FePt2 in No. 139
functional: r2SCAN meta-GGA
volume: 14.4 Å³ per atom

HfFe6Ga6 in Immm
functional: r2SCAN meta-GGA
volume: 13.8 Å³ per atom

LiAlGeSe4 in No. 82
functional: r2SCAN+rVV10
volume: 24.3 Å³ per atom

Sr3SnCl8 in No. 6
functional: r2SCAN+rVV10
volume: 25.3 Å³ per atom

Fe2IrGa in F-43m
functional: r2SCAN meta-GGA
volume: 13.0 Å³ per atom

zircon lutetium vanadate
functional: r2SCAN meta-GGA
volume: 12.8 Å³ per atom
expt.: volume 12.80 Å³/atom (298 K, diffraction)

FeCo5Ge3 in No. 193
functional: r2SCAN meta-GGA
volume: 11.6 Å³ per atom

Rb2K4Zn2O5 in No. 136
functional: r2SCAN+rVV10
volume: 20.1 Å³ per atom